Relaxed structures from a DFT study of Pd on W's site in WSe2 (P63/mmc)

They can include metastable forms and reference structures, such as a clean host or a free molecule. Learned potentials proposed many of the starting structures, and made any amorphous part.

A periodic cell (PdSe36W17, charge +1, atomic moments summing to 0.7 μB), relaxed in r2SCAN+rVV10:
54
Lattice="9.9001 0 0 4.95 8.5737 0 0 0 13.1509" pbc="T T T"
Se 8.295 6.698 1.512
Se 1.713 0.857 1.646
Se 4.966 0.942 1.596
Se 3.275 3.798 1.65
Se 6.6 3.809 1.621
Se 9.85 3.921 1.644
Se 4.949 6.663 1.617
Se 11.543 6.689 1.593
Se 8.292 0.971 1.705
W 3.349 1.845 3.289
W 6.543 1.92 3.285
Pd 10.295 2.136 3.297
W 4.958 4.765 3.286
W 11.521 4.84 3.288
W 8.145 4.932 3.287
W 6.688 7.443 3.287
W 9.892 7.619 3.286
W 13.188 7.555 3.281
Se 8.308 0.982 4.843
Se 1.721 0.854 4.936
Se 3.277 3.799 4.925
Se 9.854 3.93 4.938
Se 4.97 0.941 4.977
Se 6.601 3.808 4.952
Se 4.947 6.665 4.953
Se 11.55 6.695 4.977
Se 8.296 6.698 5.062
Se 3.304 1.907 8.2
Se 6.607 1.907 8.2
Se 9.905 1.908 8.2
Se 4.951 4.763 8.203
Se 8.253 4.764 8.205
Se 11.555 4.766 8.2
Se 6.603 7.624 8.206
Se 9.908 7.627 8.207
Se 13.205 7.626 8.2
W 1.658 0.961 9.864
W 4.961 0.964 9.863
W 8.261 0.961 9.863
W 3.307 3.816 9.863
W 6.607 3.815 9.864
W 9.91 3.816 9.862
W 4.956 6.675 9.863
W 8.259 6.675 9.863
W 11.563 6.675 9.864
Se 3.304 1.907 11.526
Se 6.607 1.906 11.526
Se 9.905 1.908 11.527
Se 4.951 4.763 11.524
Se 8.254 4.764 11.521
Se 11.554 4.765 11.525
Se 6.602 7.623 11.522
Se 9.909 7.625 11.519
Se 13.205 7.626 11.526

A periodic cell (PdSe36W17, charge -3, net moment 1 μB), relaxed in HSE06:
54
Lattice="9.9001 0 0 4.95 8.5737 0 0 0 13.1509" pbc="T T T"
Se 4.972 0.915 1.534
Se 6.585 3.853 1.627
Se 9.887 3.851 1.629
Se 8.289 6.668 1.595
Se 11.53 6.678 1.583
Se 1.775 0.947 1.667
Se 8.152 0.98 1.681
Se 3.282 3.825 1.654
Se 4.958 6.712 1.662
Pd 9.901 1.225 3.314
W 3.462 1.891 3.288
W 6.44 1.944 3.288
W 4.943 4.787 3.282
W 8.228 4.817 3.269
W 11.533 4.846 3.274
W 6.729 7.578 3.291
W 9.912 7.621 3.282
W 13.091 7.578 3.29
Se 1.796 0.929 4.929
Se 8.128 0.966 4.917
Se 3.278 3.829 4.909
Se 9.891 3.803 4.879
Se 6.594 3.858 4.929
Se 4.958 6.704 4.916
Se 4.969 0.91 5.037
Se 8.297 6.65 4.967
Se 11.523 6.662 4.981
Se 3.301 1.915 8.207
Se 6.601 1.913 8.207
Se 9.902 1.916 8.203
Se 4.949 4.772 8.201
Se 8.252 4.766 8.198
Se 11.544 4.767 8.196
Se 6.599 7.622 8.205
Se 9.902 7.625 8.209
Se 13.198 7.629 8.204
W 1.657 0.961 9.858
W 4.956 0.966 9.862
W 8.256 0.966 9.86
W 3.3 3.827 9.86
W 6.605 3.823 9.861
W 9.902 3.828 9.862
W 4.953 6.678 9.861
W 8.252 6.67 9.861
W 11.556 6.67 9.861
Se 3.3 1.915 11.515
Se 6.602 1.913 11.518
Se 9.903 1.913 11.516
Se 4.949 4.772 11.52
Se 8.249 4.766 11.524
Se 11.545 4.767 11.525
Se 6.6 7.626 11.515
Se 9.902 7.623 11.513
Se 13.199 7.63 11.515

A periodic cell (PdSe36W17, charge -4), relaxed in HSE06:
54
Lattice="9.9001 0 0 4.95 8.5737 0 0 0 13.1509" pbc="T T T"
Se 4.976 0.911 1.5
Se 6.595 3.834 1.642
Se 9.89 3.861 1.639
Se 8.286 6.675 1.586
Se 11.517 6.692 1.569
Se 1.77 0.931 1.679
Se 8.144 0.959 1.688
Se 3.262 3.797 1.668
Se 4.954 6.684 1.665
Pd 9.899 1.179 3.323
W 3.484 1.839 3.288
W 6.414 1.907 3.292
W 4.936 4.766 3.286
W 8.253 4.842 3.267
W 11.517 4.88 3.274
W 6.722 7.545 3.297
W 13.078 7.539 3.297
W 9.905 7.644 3.286
Se 1.793 0.909 4.926
Se 8.119 0.944 4.924
Se 3.254 3.801 4.898
Se 6.609 3.841 4.916
Se 9.893 3.804 4.868
Se 4.954 6.674 4.925
Se 8.299 6.654 4.981
Se 11.507 6.675 5.003
Se 4.971 0.908 5.075
Se 3.3 1.911 8.207
Se 6.598 1.9 8.201
Se 9.904 1.911 8.211
Se 4.952 4.758 8.198
Se 8.246 4.76 8.196
Se 11.542 4.761 8.194
Se 6.595 7.608 8.206
Se 9.901 7.613 8.208
Se 13.198 7.624 8.205
W 1.663 0.945 9.859
W 4.954 0.955 9.862
W 8.249 0.966 9.864
W 3.299 3.824 9.863
W 6.601 3.805 9.865
W 9.899 3.831 9.866
W 4.951 6.663 9.865
W 8.247 6.662 9.866
W 11.554 6.659 9.863
Se 3.301 1.91 11.518
Se 6.595 1.903 11.53
Se 9.907 1.909 11.515
Se 4.95 4.761 11.53
Se 8.244 4.761 11.531
Se 11.544 4.762 11.532
Se 6.596 7.616 11.522
Se 9.903 7.617 11.52
Se 13.197 7.627 11.519

A periodic cell (PdSe36W17, charge -2, net moment 2 μB), relaxed in HSE06:
54
Lattice="9.9001 0 0 4.95 8.5737 0 0 0 13.1509" pbc="T T T"
Se 4.98 0.913 1.502
Se 6.595 3.84 1.643
Se 9.885 3.9 1.603
Se 8.285 6.696 1.595
Se 11.541 6.714 1.58
Se 1.774 0.947 1.673
Se 8.167 0.999 1.689
Se 3.253 3.802 1.675
Se 4.954 6.702 1.665
Pd 9.913 1.28 3.326
W 3.49 1.833 3.289
W 6.42 1.91 3.29
W 4.936 4.773 3.282
W 8.235 4.843 3.263
W 11.502 4.885 3.267
W 6.708 7.581 3.294
W 13.113 7.599 3.292
W 9.92 7.652 3.282
Se 1.803 0.922 4.937
Se 8.135 0.976 4.92
Se 3.246 3.809 4.883
Se 6.605 3.847 4.912
Se 9.89 3.834 4.878
Se 4.952 6.691 4.915
Se 8.299 6.668 4.966
Se 11.53 6.689 4.981
Se 4.976 0.905 5.072
Se 3.301 1.919 8.208
Se 6.601 1.919 8.209
Se 9.9 1.92 8.204
Se 4.947 4.776 8.203
Se 8.252 4.772 8.201
Se 11.545 4.772 8.201
Se 6.598 7.63 8.207
Se 9.9 7.631 8.211
Se 13.199 7.634 8.205
W 1.654 0.969 9.858
W 4.955 0.97 9.861
W 8.257 0.97 9.859
W 3.302 3.829 9.859
W 6.604 3.83 9.86
W 9.903 3.829 9.861
W 4.952 6.683 9.859
W 8.252 6.678 9.86
W 11.556 6.679 9.859
Se 3.298 1.918 11.512
Se 6.602 1.919 11.512
Se 9.901 1.918 11.515
Se 4.947 4.776 11.515
Se 8.25 4.772 11.518
Se 11.547 4.773 11.518
Se 6.598 7.631 11.512
Se 9.9 7.628 11.509
Se 13.199 7.633 11.513

A periodic cell (PdSe36W17, net moment 2 μB), relaxed in HSE06:
54
Lattice="9.9001 0 0 4.95 8.5737 0 0 0 13.1509" pbc="T T T"
Se 9.878 3.973 1.503
Se 4.961 0.927 1.593
Se 3.305 3.82 1.625
Se 6.584 3.832 1.621
Se 8.263 6.715 1.576
Se 11.559 6.712 1.595
Se 1.711 0.965 1.702
Se 8.226 1.017 1.719
Se 4.956 6.734 1.671
W 8.23 4.832 3.223
W 11.533 4.806 3.212
W 3.39 1.901 3.297
W 6.505 1.926 3.3
W 4.943 4.79 3.278
W 6.702 7.606 3.313
W 9.904 7.605 3.273
W 13.127 7.624 3.311
Pd 9.91 1.356 3.442
Se 9.875 3.746 4.79
Se 3.272 3.837 4.898
Se 6.609 3.853 4.91
Se 11.517 6.621 4.94
Se 4.957 6.695 4.934
Se 1.812 0.887 4.998
Se 4.959 0.91 4.99
Se 8.116 0.928 4.994
Se 8.301 6.634 4.965
Se 3.301 1.917 8.211
Se 6.598 1.917 8.211
Se 9.9 1.918 8.206
Se 4.948 4.775 8.208
Se 8.251 4.771 8.207
Se 11.547 4.771 8.208
Se 6.599 7.628 8.21
Se 9.9 7.63 8.212
Se 13.198 7.63 8.208
W 1.653 0.968 9.858
W 4.955 0.967 9.861
W 8.256 0.968 9.857
W 3.303 3.827 9.86
W 6.604 3.828 9.859
W 9.904 3.825 9.862
W 4.953 6.684 9.859
W 8.253 6.679 9.86
W 11.556 6.68 9.86
Se 3.298 1.915 11.51
Se 6.602 1.915 11.509
Se 9.9 1.915 11.511
Se 4.948 4.775 11.511
Se 8.248 4.772 11.512
Se 11.549 4.772 11.514
Se 6.599 7.632 11.509
Se 9.9 7.628 11.508
Se 13.199 7.633 11.51

A periodic cell (PdSe36W17, charge -1, net moment 3 μB), relaxed in HSE06:
54
Lattice="9.9001 0 0 4.95 8.5737 0 0 0 13.1509" pbc="T T T"
Se 4.965 0.93 1.574
Se 6.609 3.829 1.648
Se 9.89 3.937 1.568
Se 8.269 6.71 1.59
Se 11.547 6.721 1.586
Se 1.726 0.945 1.666
Se 8.2 0.987 1.675
Se 3.275 3.81 1.654
Se 4.952 6.694 1.658
W 3.396 1.864 3.29
W 6.504 1.902 3.292
W 4.941 4.777 3.282
W 8.267 4.853 3.256
W 11.512 4.863 3.25
W 6.679 7.582 3.299
W 9.909 7.631 3.279
W 13.133 7.596 3.298
Pd 9.903 1.319 3.359
Se 3.259 3.819 4.893
Se 6.621 3.839 4.905
Se 9.888 3.827 4.856
Se 4.952 6.676 4.929
Se 1.777 0.907 4.97
Se 4.964 0.922 5.001
Se 8.148 0.945 4.963
Se 8.288 6.674 4.966
Se 11.526 6.676 4.968
Se 3.3 1.918 8.209
Se 6.6 1.918 8.21
Se 9.9 1.919 8.206
Se 4.948 4.774 8.206
Se 8.252 4.772 8.205
Se 11.546 4.772 8.204
Se 6.599 7.63 8.209
Se 9.899 7.631 8.212
Se 13.2 7.631 8.207
W 1.653 0.969 9.859
W 4.955 0.969 9.861
W 8.257 0.969 9.859
W 3.302 3.828 9.859
W 6.604 3.829 9.859
W 9.904 3.827 9.861
W 4.953 6.682 9.86
W 8.253 6.679 9.86
W 11.556 6.68 9.86
Se 3.299 1.917 11.511
Se 6.602 1.917 11.511
Se 9.9 1.917 11.513
Se 4.948 4.774 11.513
Se 8.25 4.772 11.515
Se 11.548 4.773 11.515
Se 6.598 7.631 11.51
Se 9.9 7.63 11.508
Se 13.2 7.632 11.511

A periodic cell (PdSe36W17, charge -1, net moment 1 μB), relaxed in HSE06 with forces of up to 0.12 eV/Å left:
54
Lattice="9.9001 0 0 4.95 8.5737 0 0 0 13.1509" pbc="T T T"
Se 4.973 0.914 1.545
Se 6.568 3.848 1.616
Se 9.871 3.909 1.573
Se 8.284 6.683 1.585
Se 11.543 6.684 1.602
Se 1.773 0.943 1.677
Se 8.188 1.012 1.707
Se 3.277 3.819 1.651
Se 4.956 6.732 1.671
W 8.184 4.816 3.25
W 3.456 1.885 3.293
W 6.451 1.951 3.292
W 4.938 4.785 3.28
W 11.519 4.821 3.258
W 6.733 7.599 3.299
W 9.91 7.618 3.28
W 13.11 7.627 3.295
Pd 9.932 1.313 3.353
Se 8.137 0.973 4.925
Se 3.267 3.829 4.903
Se 9.88 3.808 4.867
Se 6.585 3.859 4.929
Se 4.955 6.713 4.915
Se 1.823 0.902 4.958
Se 4.972 0.903 5.031
Se 8.305 6.636 4.969
Se 11.527 6.649 4.953
Se 3.301 1.918 8.21
Se 6.599 1.919 8.21
Se 9.9 1.919 8.204
Se 4.947 4.777 8.206
Se 8.251 4.771 8.205
Se 11.546 4.772 8.204
Se 6.599 7.63 8.208
Se 9.9 7.631 8.211
Se 13.198 7.632 8.206
W 1.653 0.969 9.858
W 4.954 0.968 9.861
W 8.256 0.969 9.858
W 3.302 3.828 9.859
W 6.603 3.83 9.86
W 9.903 3.827 9.861
W 4.952 6.684 9.859
W 8.252 6.679 9.859
W 11.556 6.679 9.86
Se 3.298 1.917 11.511
Se 6.602 1.917 11.511
Se 9.9 1.916 11.513
Se 4.947 4.776 11.513
Se 8.249 4.772 11.515
Se 11.548 4.772 11.516
Se 6.598 7.632 11.51
Se 9.9 7.627 11.508
Se 13.198 7.633 11.512

A periodic cell (PdSe36W17, charge +1, net moment 3 μB), relaxed in HSE06 with forces of up to 0.19 eV/Å left:
54
Lattice="9.9001 0 0 4.95 8.5737 0 0 0 13.1509" pbc="T T T"
Se 1.751 0.927 1.643
Se 4.953 0.917 1.594
Se 8.169 0.961 1.65
Se 3.304 3.829 1.638
Se 6.582 3.837 1.632
Se 4.958 6.721 1.648
Se 8.283 6.673 1.574
Se 11.533 6.665 1.599
Se 9.876 3.812 1.69
Pd 9.905 1.502 3.291
W 3.38 1.911 3.285
W 6.508 1.926 3.285
W 4.943 4.795 3.284
W 8.198 4.842 3.282
W 11.567 4.812 3.283
W 6.698 7.596 3.285
W 9.899 7.594 3.284
W 13.13 7.615 3.284
Se 1.755 0.922 4.932
Se 8.165 0.957 4.923
Se 3.303 3.829 4.931
Se 6.584 3.837 4.936
Se 9.877 3.803 4.867
Se 4.958 6.719 4.921
Se 4.952 0.915 4.976
Se 8.284 6.669 4.994
Se 11.533 6.662 4.968
Se 3.3 1.914 8.219
Se 6.599 1.914 8.219
Se 9.9 1.911 8.216
Se 4.948 4.772 8.218
Se 8.25 4.768 8.217
Se 11.548 4.768 8.216
Se 6.599 7.628 8.219
Se 9.9 7.628 8.22
Se 13.199 7.629 8.217
W 1.654 0.965 9.868
W 4.955 0.966 9.868
W 8.255 0.965 9.867
W 3.303 3.824 9.868
W 6.604 3.824 9.868
W 9.904 3.82 9.867
W 4.954 6.682 9.868
W 8.254 6.678 9.867
W 11.555 6.678 9.868
Se 3.299 1.913 11.517
Se 6.6 1.913 11.517
Se 9.899 1.911 11.518
Se 4.949 4.772 11.517
Se 8.251 4.768 11.518
Se 11.547 4.768 11.518
Se 6.6 7.628 11.517
Se 9.9 7.627 11.515
Se 13.198 7.629 11.518

A periodic cell (PdSe36W17, charge +2), relaxed in DD-RSH-CAM:
54
Lattice="9.9001 0 0 4.95 8.5737 0 0 0 13.1509" pbc="T T T"
Se 8.302 6.703 1.508
Se 4.972 0.932 1.586
Se 6.598 3.815 1.624
Se 4.954 6.66 1.62
Se 11.539 6.7 1.584
Se 1.72 0.865 1.683
Se 8.323 0.991 1.747
Se 3.274 3.796 1.652
Se 9.858 3.922 1.675
W 3.373 1.851 3.289
W 6.529 1.927 3.288
Pd 10.087 2.02 3.287
W 4.954 4.764 3.287
W 8.14 4.938 3.286
W 11.539 4.856 3.285
W 6.691 7.436 3.288
W 13.189 7.539 3.285
W 9.894 7.62 3.287
Se 8.323 0.991 4.827
Se 1.718 0.864 4.895
Se 3.273 3.797 4.921
Se 9.86 3.924 4.895
Se 4.971 0.93 4.99
Se 6.599 3.815 4.95
Se 4.952 6.659 4.952
Se 11.541 6.699 4.988
Se 8.304 6.699 5.065
Se 3.306 1.908 8.208
Se 6.611 1.909 8.208
Se 9.909 1.91 8.21
Se 4.955 4.765 8.211
Se 8.257 4.766 8.211
Se 11.559 4.767 8.209
Se 6.607 7.626 8.213
Se 9.912 7.629 8.214
Se 13.208 7.627 8.208
W 1.664 0.964 9.864
W 4.966 0.967 9.862
W 8.266 0.964 9.863
W 3.312 3.819 9.863
W 6.613 3.819 9.864
W 9.915 3.819 9.861
W 4.962 6.679 9.862
W 8.265 6.679 9.863
W 11.568 6.678 9.864
Se 3.308 1.909 11.517
Se 6.61 1.909 11.517
Se 9.909 1.91 11.516
Se 4.955 4.766 11.515
Se 8.258 4.766 11.513
Se 11.557 4.766 11.517
Se 6.606 7.625 11.514
Se 9.913 7.627 11.511
Se 13.209 7.627 11.517

A periodic cell (PdSe36W17, charge +1, net moment 1 μB), relaxed in DD-RSH-CAM with forces of up to 0.11 eV/Å left:
54
Lattice="9.9001 0 0 4.95 8.5737 0 0 0 13.1509" pbc="T T T"
Se 9.857 4.021 1.482
Se 4.974 0.932 1.612
Se 3.262 3.789 1.627
Se 6.55 3.832 1.601
Se 8.258 6.721 1.568
Se 11.578 6.737 1.595
Se 1.722 0.915 1.684
Se 8.294 1.058 1.742
Se 4.952 6.715 1.668
W 8.189 4.83 3.211
W 11.478 4.812 3.202
W 3.342 1.852 3.304
W 6.531 1.948 3.302
W 4.914 4.769 3.279
W 6.688 7.58 3.327
W 9.916 7.608 3.275
W 13.159 7.636 3.315
Pd 9.998 1.427 3.487
Se 9.857 3.762 4.787
Se 3.225 3.809 4.894
Se 6.582 3.854 4.924
Se 11.531 6.635 4.941
Se 4.982 0.914 4.98
Se 8.164 0.949 4.996
Se 8.31 6.618 4.974
Se 4.945 6.666 4.951
Se 1.845 0.825 5.054
Se 3.301 1.915 8.214
Se 6.595 1.915 8.213
Se 9.899 1.916 8.208
Se 4.943 4.772 8.211
Se 8.248 4.769 8.21
Se 11.545 4.77 8.21
Se 6.597 7.624 8.213
Se 9.899 7.628 8.213
Se 13.197 7.628 8.209
W 1.653 0.966 9.862
W 4.954 0.966 9.866
W 8.256 0.967 9.861
W 3.301 3.825 9.865
W 6.602 3.827 9.864
W 9.903 3.825 9.866
W 4.951 6.683 9.865
W 8.253 6.679 9.864
W 11.555 6.68 9.864
Se 3.295 1.911 11.517
Se 6.6 1.913 11.516
Se 9.898 1.913 11.516
Se 4.944 4.773 11.518
Se 8.245 4.771 11.517
Se 11.546 4.772 11.519
Se 6.596 7.63 11.515
Se 9.899 7.627 11.515
Se 13.197 7.632 11.517

A periodic cell (PdSe36W17), relaxed in DD-RSH-CAM:
54
Lattice="9.9001 0 0 4.95 8.5737 0 0 0 13.1509" pbc="T T T"
Se 1.787 0.817 1.488
Se 11.523 6.709 1.535
Se 4.989 0.941 1.593
Se 3.274 3.795 1.641
Se 4.949 6.623 1.598
Se 8.317 6.643 1.578
Se 6.655 3.786 1.682
Se 9.957 3.879 1.724
Se 8.309 0.885 1.752
W 3.334 1.848 3.228
W 6.625 7.537 3.187
W 6.562 1.837 3.314
W 4.943 4.747 3.281
W 8.29 4.867 3.328
W 11.601 4.929 3.306
W 13.138 7.458 3.304
W 9.918 7.632 3.278
Pd 9.447 2.2 3.463
Se 1.564 0.979 4.75
Se 3.279 3.761 4.903
Se 6.615 3.804 4.935
Se 4.995 6.656 4.912
Se 8.173 0.833 4.978
Se 4.906 0.945 4.953
Se 9.929 4.029 5.017
Se 8.233 6.751 4.96
Se 11.511 6.719 5.057
Se 3.303 1.898 8.209
Se 6.606 1.898 8.209
Se 9.909 1.899 8.208
Se 4.958 4.754 8.21
Se 8.255 4.759 8.21
Se 11.561 4.757 8.213
Se 6.606 7.619 8.21
Se 9.904 7.619 8.215
Se 13.21 7.614 8.213
W 1.663 0.951 9.869
W 4.961 0.956 9.866
W 8.264 0.953 9.864
W 3.314 3.807 9.866
W 6.613 3.807 9.864
W 9.912 3.809 9.863
W 4.965 6.664 9.864
W 8.259 6.668 9.866
W 11.564 6.668 9.865
Se 3.307 1.899 11.524
Se 6.61 1.898 11.521
Se 9.907 1.9 11.521
Se 4.96 4.753 11.52
Se 8.258 4.754 11.518
Se 11.558 4.756 11.518
Se 6.606 7.612 11.522
Se 9.907 7.618 11.517
Se 13.21 7.616 11.518

A periodic cell (PdSe36W17, charge -1, net moment 1 μB), relaxed in DD-RSH-CAM with forces of up to 0.14 eV/Å left:
54
Lattice="9.9001 0 0 4.95 8.5737 0 0 0 13.1509" pbc="T T T"
Se 4.968 0.912 1.547
Se 9.865 3.946 1.506
Se 3.292 3.813 1.637
Se 6.56 3.842 1.605
Se 8.266 6.711 1.583
Se 11.551 6.701 1.59
Se 1.735 0.978 1.721
Se 8.213 1.036 1.745
Se 4.957 6.742 1.677
W 8.196 4.809 3.211
W 11.53 4.813 3.227
W 3.457 1.892 3.305
W 6.441 1.945 3.303
W 4.936 4.787 3.279
W 6.721 7.606 3.319
W 9.911 7.614 3.277
W 13.108 7.618 3.31
Pd 9.921 1.32 3.444
Se 9.882 3.712 4.775
Se 3.266 3.836 4.906
Se 6.597 3.865 4.921
Se 4.954 6.703 4.932
Se 1.845 0.887 5.002
Se 4.968 0.893 5.044
Se 8.098 0.947 4.972
Se 8.31 6.611 4.96
Se 11.516 6.622 4.952
Se 3.302 1.918 8.213
Se 6.598 1.92 8.213
Se 9.899 1.919 8.205
Se 4.947 4.777 8.207
Se 8.251 4.77 8.207
Se 11.545 4.77 8.206
Se 6.599 7.628 8.21
Se 9.9 7.63 8.214
Se 13.197 7.631 8.207
W 1.653 0.969 9.862
W 4.955 0.968 9.868
W 8.257 0.969 9.862
W 3.302 3.828 9.865
W 6.603 3.83 9.865
W 9.903 3.826 9.868
W 4.952 6.685 9.864
W 8.253 6.679 9.865
W 11.556 6.678 9.866
Se 3.297 1.916 11.52
Se 6.603 1.916 11.52
Se 9.899 1.914 11.522
Se 4.947 4.778 11.522
Se 8.248 4.772 11.525
Se 11.548 4.771 11.526
Se 6.598 7.632 11.519
Se 9.9 7.626 11.518
Se 13.199 7.633 11.521

A periodic cell (PdSe36W17, charge -2), relaxed in DD-RSH-CAM:
54
Lattice="9.9001 0 0 4.95 8.5737 0 0 0 13.1509" pbc="T T T"
Se 4.963 0.919 1.559
Se 3.309 3.85 1.628
Se 9.872 3.826 1.613
Se 6.575 3.866 1.614
Se 11.533 6.647 1.605
Se 8.287 6.664 1.588
Se 1.773 0.963 1.671
Se 8.152 0.994 1.68
Se 4.963 6.744 1.66
Pd 9.903 1.269 3.319
W 3.44 1.947 3.288
W 6.454 1.974 3.287
W 4.947 4.807 3.281
W 8.205 4.806 3.267
W 11.562 4.779 3.272
W 6.742 7.612 3.29
W 9.902 7.596 3.281
W 13.095 7.61 3.288
Se 1.798 0.942 4.931
Se 8.124 0.975 4.918
Se 9.875 3.775 4.888
Se 3.305 3.855 4.934
Se 6.583 3.872 4.942
Se 4.963 6.735 4.916
Se 4.961 0.911 5.012
Se 8.296 6.642 4.971
Se 11.525 6.63 4.955
Se 3.302 1.92 8.206
Se 6.599 1.92 8.206
Se 9.899 1.919 8.199
Se 4.948 4.779 8.2
Se 8.252 4.771 8.197
Se 11.545 4.771 8.196
Se 6.599 7.631 8.204
Se 9.901 7.632 8.207
Se 13.197 7.632 8.202
W 1.654 0.97 9.859
W 4.955 0.97 9.863
W 8.256 0.97 9.859
W 3.301 3.831 9.86
W 6.605 3.832 9.86
W 9.903 3.828 9.861
W 4.953 6.686 9.86
W 8.253 6.677 9.859
W 11.555 6.676 9.861
Se 3.298 1.918 11.517
Se 6.602 1.918 11.517
Se 9.9 1.917 11.519
Se 4.948 4.778 11.519
Se 8.251 4.771 11.524
Se 11.544 4.771 11.525
Se 6.601 7.632 11.516
Se 9.9 7.627 11.514
Se 13.198 7.633 11.518

A periodic cell (PdSe36W17, charge -3, net moment 1 μB), relaxed in DD-RSH-CAM:
54
Lattice="9.9001 0 0 4.95 8.5737 0 0 0 13.1509" pbc="T T T"
Se 4.973 0.914 1.529
Se 6.586 3.852 1.623
Se 9.887 3.853 1.624
Se 8.289 6.669 1.591
Se 11.531 6.679 1.579
Se 1.775 0.947 1.663
Se 8.154 0.981 1.677
Se 3.281 3.824 1.652
Se 4.959 6.712 1.659
Pd 9.902 1.235 3.314
W 3.462 1.889 3.288
W 6.441 1.943 3.288
W 4.943 4.786 3.282
W 8.228 4.818 3.269
W 11.531 4.848 3.274
W 6.729 7.577 3.291
W 9.913 7.62 3.282
W 13.093 7.577 3.29
Se 1.796 0.929 4.933
Se 8.131 0.967 4.92
Se 3.276 3.828 4.912
Se 9.891 3.806 4.886
Se 6.595 3.857 4.933
Se 4.959 6.704 4.92
Se 4.97 0.909 5.042
Se 8.297 6.65 4.972
Se 11.524 6.664 4.986
Se 3.301 1.915 8.203
Se 6.601 1.912 8.204
Se 9.902 1.916 8.2
Se 4.949 4.772 8.196
Se 8.251 4.766 8.193
Se 11.544 4.766 8.191
Se 6.598 7.621 8.201
Se 9.902 7.625 8.206
Se 13.198 7.629 8.2
W 1.657 0.961 9.858
W 4.956 0.966 9.862
W 8.256 0.966 9.86
W 3.3 3.827 9.86
W 6.604 3.823 9.861
W 9.902 3.828 9.862
W 4.953 6.678 9.861
W 8.252 6.669 9.861
W 11.556 6.668 9.861
Se 3.3 1.915 11.519
Se 6.602 1.912 11.522
Se 9.903 1.913 11.52
Se 4.949 4.772 11.524
Se 8.248 4.766 11.529
Se 11.545 4.767 11.529
Se 6.6 7.625 11.519
Se 9.902 7.623 11.517
Se 13.198 7.629 11.519

A periodic cell (PdSe36W17, charge -4), relaxed in DD-RSH-CAM:
54
Lattice="9.9001 0 0 4.95 8.5737 0 0 0 13.1509" pbc="T T T"
Se 4.977 0.911 1.496
Se 6.596 3.833 1.638
Se 9.89 3.863 1.634
Se 8.286 6.676 1.582
Se 11.517 6.692 1.565
Se 1.77 0.93 1.674
Se 8.146 0.96 1.683
Se 3.26 3.797 1.665
Se 4.954 6.683 1.662
Pd 9.899 1.188 3.323
W 3.483 1.838 3.288
W 6.416 1.905 3.292
W 4.936 4.765 3.286
W 8.253 4.844 3.267
W 11.516 4.88 3.275
W 6.722 7.544 3.297
W 13.079 7.538 3.296
W 9.904 7.643 3.286
Se 1.792 0.909 4.93
Se 8.122 0.945 4.928
Se 3.253 3.8 4.902
Se 6.61 3.84 4.919
Se 9.893 3.807 4.875
Se 4.954 6.674 4.928
Se 8.298 6.655 4.985
Se 11.507 6.676 5.007
Se 4.972 0.907 5.079
Se 3.3 1.91 8.203
Se 6.598 1.901 8.198
Se 9.904 1.911 8.207
Se 4.951 4.758 8.194
Se 8.246 4.76 8.192
Se 11.542 4.76 8.189
Se 6.595 7.607 8.201
Se 9.901 7.613 8.205
Se 13.198 7.623 8.201
W 1.663 0.945 9.859
W 4.953 0.956 9.862
W 8.248 0.965 9.864
W 3.298 3.824 9.863
W 6.601 3.806 9.864
W 9.899 3.831 9.866
W 4.951 6.663 9.865
W 8.247 6.661 9.866
W 11.555 6.657 9.864
Se 3.301 1.909 11.523
Se 6.594 1.903 11.533
Se 9.906 1.909 11.518
Se 4.95 4.761 11.534
Se 8.243 4.761 11.536
Se 11.543 4.762 11.537
Se 6.596 7.615 11.526
Se 9.903 7.617 11.524
Se 13.197 7.626 11.523

A periodic cell (PdSe36W17, charge -2, net moment 2 μB), relaxed in DD-RSH-CAM:
54
Lattice="9.9001 0 0 4.95 8.5737 0 0 0 13.1509" pbc="T T T"
Se 4.98 0.913 1.5
Se 6.595 3.839 1.638
Se 9.884 3.901 1.597
Se 8.285 6.697 1.591
Se 11.541 6.713 1.577
Se 1.773 0.948 1.668
Se 8.168 0.999 1.684
Se 3.254 3.802 1.67
Se 4.954 6.702 1.661
Pd 9.913 1.287 3.325
W 3.487 1.835 3.289
W 6.423 1.91 3.29
W 4.936 4.773 3.282
W 8.235 4.843 3.264
W 11.503 4.882 3.268
W 6.708 7.581 3.294
W 13.114 7.598 3.292
W 9.919 7.652 3.282
Se 1.802 0.923 4.94
Se 8.137 0.976 4.924
Se 3.247 3.81 4.888
Se 6.606 3.847 4.917
Se 9.89 3.837 4.887
Se 4.953 6.692 4.919
Se 8.299 6.668 4.97
Se 11.53 6.688 4.984
Se 4.976 0.906 5.075
Se 3.301 1.919 8.204
Se 6.601 1.919 8.206
Se 9.9 1.92 8.2
Se 4.947 4.776 8.199
Se 8.252 4.771 8.197
Se 11.544 4.772 8.196
Se 6.598 7.629 8.203
Se 9.9 7.631 8.207
Se 13.199 7.633 8.201
W 1.654 0.969 9.858
W 4.955 0.97 9.861
W 8.257 0.97 9.859
W 3.301 3.829 9.859
W 6.604 3.83 9.86
W 9.903 3.829 9.861
W 4.952 6.683 9.859
W 8.253 6.678 9.86
W 11.556 6.679 9.859
Se 3.298 1.918 11.516
Se 6.602 1.918 11.517
Se 9.901 1.917 11.519
Se 4.947 4.776 11.519
Se 8.25 4.772 11.523
Se 11.546 4.772 11.523
Se 6.598 7.631 11.515
Se 9.9 7.628 11.513
Se 13.199 7.633 11.517
